| Compound | Space group | Case | Theory | Remark | Result | experiment |
|---|---|---|---|---|---|---|
| LaScHf2O7 | Immm | C2 ordered phase, 67% dissimilar pairs | r²SCAN | doubtful: it includes the strain energy of another functional's geometry | formation energy -3.83 eV/atom | - |
| HfTiO4 | Pc | -0.8% biaxial strain in the (001) plane | GGA-PBEsol | - | first-shell Hf bond distance (max.) 2.243 Å; strain component in the direction normal to (001) 0.775 % | - |
| ordered GeSe0.5Te0.5 | R-3m | - | GGA-PBEsol | doubtful: it includes the strain energy of another functional's geometry | formation energy -0.19 eV/atom | - |
| NbNiAl2 | I-4m2 | +1.5% (001) biaxial strain | GGA-PBEsol | - | D(E) averaged from about 0.2 eV below to about 0.2 eV above EF 0.842 states/eV per atom; ΔE vs. the undeformed cell 4.076 meV/atom; average in-plane normal stress (+ tensile, − compressive) 3.050 GPa | - |
| La5Os3FeO16 | P-1 | - | r²SCAN | - | maximum spin magnetic moment on a single atom 3.770 Bohr magnetons | - |
| BaPbSn2O6 | Pm | at the lattice parameters of BaPbTi2O6 | GGA-PBEsol | - | average nearest-neighbour interatomic distance 2.115 Å; average nearest-neighbor distance at the 6-coordinate Sn site 1.991 Å | - |
| Au2PbPSb | Amm2 | - | GGA-PBE | - | D(E) averaged from about 0.2 eV below to about 0.2 eV above EF 0.348 states/eV per atom | - |
| InGa4As5 | Imm2 | +2% biaxial strain in the (001) plane | AM05 | - | mean atomic volume 24.9 A^3/atom | - |
| MgCdHg3S5 | Imm2 | - | DFT-LDA | - | mean atomic volume 24.0 A^3/atom | - |
| β-Sn | - | uniaxial [110] strain of -2.4% | PBE+D3(BJ) | - | mean atomic volume 26.7 A^3/atom | unstrained Sn (I41/amd): volume 27.06 Å³/atom (298 K, diffraction) |
| wurtzite AlSb | P6_3mc | -0.5% (11-20) biaxial strain | GW (G0W0@PBEsol) | - | computed direct band gap 1.465 eV | AlSb (F-43m): smallest direct gap 2.22 eV (single crystal, 300 K, p-type, electroreflectance) |
| Zr2CSi | R-3m | - | r²SCAN | - | D(E) averaged from about 0.2 eV below to about 0.2 eV above EF 0.321 states/eV per atom; average Fermi velocity 6.228 10⁵ m/s | - |
| ScTaCl8 | P2 | - | PET-OMat-S+D3(BJ) (machine-learned potential) | - | mean atomic volume 26.4 A^3/atom | - |
| Ag2CoSn | Pm | - | GGA-PBE | - | D(E) averaged from about 0.2 eV below to about 0.2 eV above EF 0.796 states/eV per atom; near-EF spin polarization -58.70 %; maximum spin magnetic moment on a single atom 1.479 Bohr magnetons | - |
| MoTiSi2 | P-6m2 | - | WC | - | D(E) averaged from about 0.2 eV below to about 0.2 eV above EF 0.469 states/eV per atom; average Fermi velocity 3.956 10⁵ m/s | - |
| 33R-SiC | R3m | uniaxial [1-100] strain of -1% | DFT-LDA | - | electron effective mass m* 0.49 m_0 | unstrained SiC (α, wurtzite, P63mc): electron mass 0.6 m_e |
| Nb3VSe8 | P3m1 | - | RPBE | doubtful: it includes the strain energy of another functional's geometry | formation energy -0.67 eV/atom | - |
| ordered Ga0.5Al0.5Ru | Fm-3m | at the lattice parameters of GaNi2Al | r²SCAN | - | D(E) averaged from about 0.2 eV below to about 0.2 eV above EF 0.668 states/eV per atom; average Fermi velocity 5.931 10⁵ m/s; modulus of rigidity (Hill average) 168.3 GPa; polycrystalline Young's modulus (Hill) 440.1 GPa; elastic modulus C11 546.8 GPa; elastic modulus C12 298.4 GPa | - |
| ZrTi3Se8 | P-4m2 | -2% biaxial strain in the (100) plane | GGA-PBEsol | - | D(E) averaged from about 0.4 eV below to about 0.4 eV above EF 0.443 states/eV per atom; ΔE vs. the undeformed cell 8.407 meV/atom; average in-plane normal stress (+ tensile, − compressive) -2.968 GPa | - |
| In5Ga3Te3Se5 | Cm | -3% uniaxial strain along [010] | PBE+D3(BJ) | - | harmonic mean of the directional hole effective masses 0.124 m_0; ΔE vs. the undeformed cell 5.150 meV/atom; stress along the uniaxial loading direction (positive for tension) -1.879 GPa | - |
| HfZrRuN3 | P2_1/m | at the lattice parameters of HfZrNbN3 | revPBE | doubtful | D(E) averaged from about 0.4 eV below to about 0.4 eV above EF 0.383 states/eV per atom | - |
| Ti4NbN5 | R-3m | - | GGA-PBEsol | - | D(E) averaged from about 0.2 eV below to about 0.2 eV above EF 0.429 states/eV per atom | - |
| FeNiBP | Pm | at 6 gigapascals | GGA-PBEsol | - | D(E) averaged from about 0.2 eV below to about 0.2 eV above EF 0.558 states/eV per atom | - |
| Ag2CuSn | P3m1 | at 5 gigapascals | PET-MAD-S 1.6 (machine-learned potential) | - | mean atomic volume 17.1 A^3/atom | - |
| TlAl2CSb | P4mm | - | GGA-PBEsol | - | D(E) averaged from about 0.2 eV below to about 0.2 eV above EF 0.414 states/eV per atom | - |
| TiSiO4 | P2 | -1.5% (100) biaxial strain | MACE-MPA-0 (machine-learned potential) | - | ΔE vs. the undeformed cell 1.160 meV/atom; average in-plane normal stress (+ tensile, − compressive) -0.788 GPa | - |
| LiAgClBr | P4/mmm | +1.2% (100) biaxial strain | PBE0@PBE | - | computed E_gap 3.36 eV | - |
| GeSiO4 | P63 | +3% uniaxial strain along [0001], other dimensions held | GGA-PBEsol | - | electron effective mass m* 0.54 m_0 | - |
| Heusler MnCo2Si | Fm-3m | - | r²SCAN | - | net spin moment 1.25 μB/atom | saturation moment per atom 1.25 μB (L2_1 Heusler) |
| BaAlBO3F2 | P-62c | uniaxial [0001] strain of -0.75% | r²SCAN | - | electron effective mass m* 0.46 m_0 | - |
| marcasite-type OsP2 | - | uniaxial [010] strain of +1.6% | GGA-PBE | - | mean atomic volume 15.1 A^3/atom | unstrained OsP2 (Pnnm): volume 14.64 Å³/atom (diffraction) |
| IrPtNi2Si4 | Pm | -1% uniaxial strain along [001] | r²SCAN | - | a-axis lattice constant 5.294 Å; unit-cell parameter b 3.498 Å; cell parameter along the c axis 5.776 Å; mass density 9.580 g cm⁻³; average nearest-neighbour interatomic distance 2.345 Å; d_min(Ir–first shell) 2.321 Å | - |